ferruccite (sodium fluoborate) / r2SCAN+rVV10 / bulk modulus: 33 GPa
pyrophanite (MnTiO3) (R-3) / r2SCAN, at 300 K with vibrations / volume at 300 K with vibrations by r2SCAN: 10.87 Å³ per atom; vs experimental value: volume 10.89 Å³/atom (diffraction)
RbCuTe$_{2}$ (P4/nmm, #129) / r2SCAN+rVV10 / formation energy: -0.57 eV/atom
HfZr$_{3}$CN$_{3}$ (Pm$\bar{3}$m, #221) / DFT (r2SCAN) / formation energy: -1.72 eV/atom